Calculated properties

DFT (r2SCAN) gives GaAl2N3 (Immm, orthorhombic) (at 2 GPa) a V/N of 8.6 Å3/atom. r²SCAN+D3(BJ)-ATM predicts that Mg4ZnHgO6 (C2/m, monoclinic) has an electron band mass of 0.30 m0. vdW-DF-C09 gives LaAl (Pm-3m, cubic) a V/N of 27.1 Å3/atom. r²SCAN+D3(BJ) predicts that NaAlP2S6 (C2) has a direction-averaged hole mass mh (harmonic mean) of 1.360 m0 and an ω_max(Γ) of the simulation cell of 572.3 cm-1. PET-OMAD-S (machine-learned potential) predicts that TaNiSi4 (R-3m, rhombohedral) has an isotropic shear modulus μ (Hill approximation) of 62.26 GPa, a Young's modulus E in the Hill approximation of 164.6 GPa, a stiffness matrix element C11 of 209.0 GPa, a stiffness matrix element C12 of 124.1 GPa, a stiffness matrix element C13 of 110.9 GPa and a stiffness matrix element C33 of 284.6 GPa. PET-OMAD-S (machine-learned potential) gives V8Pd (I4/mmm, tetragonal) (at 3 GPa) a lowest zone-center optical phonon frequency (negative if imaginary) of 129.9 cm-1. DFT (PBEsol) predicts that orthorhombic NiSi (Pnma, orthorhombic) (+2% uniaxial strain along [100]) has a lowest zone-center optical phonon frequency (negative if imaginary) of 161.0 cm-1. DFT (r2SCAN) gives SrCaTi2SnO8 (Cm) a computed lowest direct band-gap energy E_dir of 3.519 eV. DFT (PBEsol) gives Rb2TiF6 (Fm-3m, cubic) a formation energy from the elements of -3.28 eV atom⁻¹. hybrid DFT (HSE06) gives HgTl2SnI4 (C2/m) (remark: doubtful) an electron band mass of 0.32 m0. DFT (r2SCAN) gives HgZnSTe (I2_12_12_1, orthorhombic) an electron band mass of 0.07 m0. r²SCAN+SOC predicts that NbZrCGe (P-6m2) has a V/N of 15.4 Å3/atom. DFT (r2SCAN) gives 2H-SiC (P63mc) (-0.8% uniaxial strain along [1-100]) a V/N of 10.3 Å3/atom. Measurements on unstrained SiC (P63mc) find a volume of 10.34 Å³/atom (diffraction). DFT (LDA) gives Cu2HgSiSeTe3 (Cm, monoclinic) a mean density of states in a window of roughly ±0.2 eV centred on EF of 0.025 states/eV per atom. evGW@r²SCAN gives AgZnSO4F (C2/c, monoclinic) (on the lattice of NaZnSO4F) a computed lowest direct band-gap energy E_dir of 6.556 eV. PET-MAD-S 1.6 (machine-learned potential) gives HfZr4WN6 (P3m1, trigonal) a B0 of 236 GPa.